DFT-PBEsol predicts that Mg2SbAs3 (space group C2) (remark: doubtful) has a mean electronic relative permittivity of 13.85 and a long-wavelength refractive index (mean over directions) of 3.721. SevenNet-l3i5 (machine-learned potential) gives SrIr2Zn (space group R-3m) a formation energy of -0.15 eV per atom. DFT (r2SCAN) predicts that CdGaAsS (space group R3m) (+1% biaxial strain in the (0001) plane) has an energy relative to the unstrained cell of 1.719 meV/atom and a mean in-plane stress, positive in tension of 1.274 GPa. MACE-MPA-0 (machine-learned potential) predicts that Zr2CuAs4 (space group P-4m2) ((001) biaxial strain, ε = +1.5%) (remark: without LO-TO splitting) has a highest zone-center phonon of 214 cm⁻¹. HSE06+BSE gives CdAlSiN3 (space group P21) ((100) biaxial strain, ε = +3%) a refractive index at 589 nm with excitons of 2.329. PET-OMAD-S (machine-learned potential) gives ScAl2N3 (space group I-4m2) a volume of 11.6 Å³ per atom. DFT-PBEsol gives GaScIn2N4 (space group Cm) (+2% biaxial strain in the (100) plane, other dimensions held) a lowest optical phonon at the zone centre (negative if imaginary) of 41.63 cm⁻¹. DFT (r2SCAN) gives Si3N2O3 (space group Cmcm) (remark: doubtful: it relaxed to a cell whose proportions differ from the given one's by over 8%) a volume of 9.1 Å³ per atom. BLYP predicts that HfSiC2 (space group P3m1) (remark: doubtful: it includes the strain energy of another functional's geometry) has a formation energy of -0.22 eV per atom. DFT-PBEsol gives ordered Cs0.5Rb0.5NaS (space group P4mm) a formation energy of -1.10 eV per atom. In experiments on ZnSe (F-43m), the volume is 22.55 Å³/atom (diffraction). LC-ωPBE gives ZnSe (space group R3m) a volume of 22.0 Å³ per atom. PET-MAD-S 1.6 (machine-learned potential) gives IrCu3 (space group Pmm2) a shear modulus (Hill average) of 50.80 GPa, a Young's modulus (Hill average) of 139.6 GPa, a Poisson's ratio (Hill average) of 0.374, a longitudinal speed of sound in a polycrystal of 4.425 km/s, a transverse speed of sound in a polycrystal of 1.987 km/s and an elastic Debye temperature of 288.6 K. Experiment gives unstrained MgTe (F-43m) a band gap of 3.6 eV. LC-ωPBE gives MgTe (space group F-43m) (+2.4% uniaxial strain along [110], other dimensions held) a calculated smallest direct gap of 7.659 eV. DFT-PBEsol gives Sc3HfZr2Ni6 (space group C2/m) (remark: doubtful: the cell and its end members may not have kept one structure) an energy of mixing from ScZrNi2 and ScHfNi2 in the P4/mmm structure of -0.329 meV/atom. SevenNet-0 (machine-learned potential) gives CuInGe2O6 (space group R3) (remark: without LO-TO splitting) a highest zone-center phonon of 669 cm⁻¹. r²SCAN+SOC predicts that Nb2Al (space group Fmmm) has a volume of 17.3 Å³ per atom.